Ta$_{2}$Ba$_{2}$O$_{7}$ (Cmcm, no. 63) | r2SCANh (remark: without LO-TO splitting) | highest zone-center phonon: 881 cm-1
gamma-Mg$_{2}$GeO$_{4}$ | DFT (r2SCAN) (remark: without LO-TO splitting) | highest zone-center phonon: 771 cm-1 [measured: highest zone-centre phonon 777 cm⁻¹ (powder, Raman)]
Y7ScO12 (C2/c) | r2SCAN0 (remark: without LO-TO splitting) | highest zone-center phonon: 619 cm-1
calcite-type GaBO3 (R-3c) | r2SCANh (remark: without LO-TO splitting) | highest zone-center phonon: 1267 cm-1
Zr2N2S (P63/mmc) | r2SCANh (remark: without LO-TO splitting) | highest zone-center phonon: 663 cm-1
SrZrO3 (Pnma) | hybrid DFT (HSE06) (remark: without LO-TO splitting) | highest zone-center phonon: 798 cm-1
Ta$_{2}$AlO$_{6}$ (P4$_{2}$/mnm, no. 136) | DFT (r2SCAN) (remark: without LO-TO splitting) | highest zone-center phonon: 835 cm-1
HgCs$_{2}$SiTe$_{4}$ (I-42m, no. 121) | r2SCANh (remark: without LO-TO splitting) | highest zone-center phonon: 350 cm-1
TaLi$_{7}$O$_{6}$ (R3, no. 146) | r2SCANh (remark: without LO-TO splitting) | highest zone-center phonon: 770 cm-1
MoMg$_{3}$O$_{6}$ (R3, no. 146) | r2SCANh (remark: without LO-TO splitting) | highest zone-center phonon: 811 cm-1
HgAg$_{2}$SiTe$_{2}$Se$_{2}$ (C2, no. 5) | r2SCANh (remark: without LO-TO splitting) | highest zone-center phonon: 394 cm-1
Ti$_{3}$Sr$_{4}$O$_{10}$ (I4/mmm, no. 139) | r2SCAN+rVV10 (remark: without LO-TO splitting) | highest zone-center phonon: 748 cm-1
BeHg$_{3}$Te$_{4}$ (P-43m, no. 215) | r2SCAN+rVV10 (remark: without LO-TO splitting) | highest zone-center phonon: 394 cm-1
W$_{2}$Ti$_{3}$O$_{12}$ (Pbcn, no. 60) | r2SCANh (remark: without LO-TO splitting) | highest zone-center phonon: 1062 cm-1
fergusonite NbLaO$_{4}$ (C2/c, no. 15) | HSEsol (remark: without LO-TO splitting) | highest zone-center phonon: 825 cm-1 [measured: highest zone-centre phonon 803 cm⁻¹ (at room temperature, by Raman spectroscopy, on a polycrystal)]
GaLuO$_{3}$ (P6$_{3}$cm, no. 185) | DFT (r2SCAN) (remark: without LO-TO splitting) | highest zone-center phonon: 715 cm-1
inverse spinel SnZn$_{2}$O$_{4}$ (Imma, no. 74) | r2SCANh (remark: without LO-TO splitting) | highest zone-center phonon: 665 cm-1 [measured: SnZn2O4 (inverse spinel, Fd-3m): highest zone-centre phonon 667 cm⁻¹ (ceramic, 300 K, Raman spectroscopy)]
Sn$_{2}$TiO$_{4}$ (P4$_{2}$/mbc, no. 135) | DFT (PBEsol) (remark: without LO-TO splitting) | highest zone-center phonon: 640 cm-1
Al$_{4}$CdAs$_{4}$S (R3m, no. 160) | DFT (r2SCAN) (remark: without LO-TO splitting) | highest zone-center phonon: 457 cm-1
Ga$_{2}$HgSe$_{2}$ (R-3m, no. 166) | r2SCAN+D4 (remark: without LO-TO splitting) | highest zone-center phonon: 312 cm-1
SmTlTe$_{2}$ (R-3m, no. 166) | r2SCANh (remark: without LO-TO splitting) | highest zone-center phonon: 141 cm-1
Na4CoO3 (Cc) | r2SCAN+U (remark: without LO-TO splitting) | highest zone-center phonon: 608 cm-1
RhBO$_{3}$ (R-3c, no. 167) | PBE0 (remark: without LO-TO splitting) | highest zone-center phonon: 1320 cm-1
W$_{3}$Sb$_{2}$O$_{12}$ (P2$_{1}$/c, no. 14) | hybrid DFT (HSE06) (remark: without LO-TO splitting) | highest zone-center phonon: 1024 cm-1
SnGa$_{2}$MgN$_{4}$ (I-42m, no. 121) | DFT (r2SCAN) (remark: without LO-TO splitting) | highest zone-center phonon: 668 cm-1
AlGaHgSe$_{4}$ (I-4, no. 82) | r2SCANh (remark: without LO-TO splitting) | highest zone-center phonon: 366 cm-1
TiMgN$_{2}$ (R-3m, no. 166) | DFT (r2SCAN) (remark: without LO-TO splitting) | highest zone-center phonon: 697 cm-1
ZnNa$_{2}$GeO$_{4}$ (Pc, no. 7) | r2SCAN+rVV10 (remark: without LO-TO splitting) | highest zone-center phonon: 780 cm-1
BaO3 (Aea2) | PBE0 (remark: without LO-TO splitting) | highest zone-center phonon: 966 cm-1
natisite-type VLi$_{2}$SiO$_{5}$ | r2SCAN+U (remark: without LO-TO splitting) | highest zone-center phonon: 1004 cm-1
Lu$_{2}$C$_{3}$N$_{6}$ (R-3c, no. 167) | DFT (r2SCAN) (remark: without LO-TO splitting) | highest zone-center phonon: 2273 cm-1 [measured: highest zone-centre phonon 2080 cm⁻¹ (infrared)]
Na$_{2}$O$_{2}$ (P-62m, no. 189) | r2SCAN0 (remark: without LO-TO splitting) | highest zone-center phonon: 944 cm-1 [measured: highest zone-centre phonon 794 cm⁻¹ (powder, Raman)]